Calculated properties

C10H8Cl4O6Pb in C2/c; r2SCAN+rVV10; V/N: 13.7 A^3/atom
Rb4SiSe4 in P42/nmc; r2SCAN+rVV10; V/N: 34.9 A^3/atom
Ho-Mg-Sn compound HoMgSn in I4/mmm; r2SCAN meta-GGA; V/N: 25.1 A^3/atom
C18H17N3O in P21/m; r2SCAN+rVV10; V/N: 9.4 A^3/atom
HfTiMnFe in F-43m; r2SCAN meta-GGA; V/N: 15.7 A^3/atom
Y-Co-Sn compound Y4Co2Sn5 in C2/m; r2SCAN meta-GGA; V/N: 23.6 A^3/atom
Sr2Al2Si in C2/m; r2SCAN meta-GGA; V/N: 27.9 A^3/atom
Zr-Zn-Bi compound Zr10Zn3Bi3 in P-62m; r2SCAN meta-GGA; V/N: 22.0 A^3/atom
Sc3RhAl3Ge2 in P-62m; r2SCAN meta-GGA; V/N: 17.3 A^3/atom
tungsten molybdenum silicide (WMo4Si3) in I4/mcm; r2SCAN meta-GGA; V/N: 14.3 A^3/atom
rubidium strontium uranium sulfide (Rb2SrUS4) in P2/m; r2SCAN+rVV10; V/N: 29.2 A^3/atom
Ta-Al compound TaAl12 in Im-3; r2SCAN meta-GGA; V/N: 17.0 A^3/atom
potassium chromium neptunium sulfide (K2CrNp2S6) in C2/m; r2SCAN+rVV10; V/N: 26.2 A^3/atom
nickel palladium selenide (NiPdSe2) in P-1; r2SCAN meta-GGA; V/N: 20.8 A^3/atom
strontium copper palladium oxide (Sr2CuPdO5) in Cmc21; r2SCAN meta-GGA; V/N: 13.0 A^3/atom
dysprosium tungsten carbide (DyWC2) in Pnma; r2SCAN meta-GGA; V/N: 13.0 A^3/atom
Y3IrAl3GeSi in P-6; r2SCAN meta-GGA; V/N: 19.5 A^3/atom
Fr4OBr2 in I4/mmm; r2SCAN+rVV10; V/N: 44.5 A^3/atom
erbium beryllium phosphide (ErBe3P3) in R-3; r2SCAN meta-GGA; V/N: 16.0 A^3/atom
barium silver silicide (BaAgSi) in P213; r2SCAN meta-GGA; V/N: 27.5 A^3/atom
Ag6NiCl12 in R-3; r2SCAN+U+rVV10; V/N: 22.2 A^3/atom
sodium lanthanum samarium selenide (Na3LaSm2Se6) in C2/m; r2SCAN+rVV10; V/N: 26.8 A^3/atom
cesium indium diphosphate (CsInP2O7) in P21/c; r2SCAN meta-GGA; V/N: 15.4 A^3/atom [experimental value: volume = 15.17 Å³/atom (293 K, diffraction)]
TbMgCo4 in F-43m; r2SCAN meta-GGA; V/N: 14.4 A^3/atom
Bi2Te2BrCl in P3m1; r2SCAN+rVV10; V/N: 34.1 A^3/atom
cobalt hafnium chloride (CoHf6Cl15) in Im-3m; r2SCAN meta-GGA; V/N: 23.9 A^3/atom
LuHfF7 in P21; r2SCAN meta-GGA; V/N: 14.9 A^3/atom
Fe-Pd compound FePd8 in I4/mmm; r2SCAN meta-GGA; V/N: 14.7 A^3/atom
Ni-Rh compound NiRh in C2; r2SCAN meta-GGA; V/N: 12.4 A^3/atom
indium aluminum fluoride (InAlF4) in I4/mcm; r2SCAN meta-GGA; V/N: 13.7 A^3/atom
iron technetium oxide (FeTc3O12) in R3c; r2SCAN meta-GGA; V/N: 18.0 A^3/atom
BaNiHfS3 in Cmcm; r2SCAN meta-GGA; V/N: 20.4 A^3/atom